formula	symmetry	measured	method	V/N [A^3/atom]
RbAg3Te2	C2/m	volume 28.47 Å³/atom (diffraction)	r²SCAN+rVV10	28.1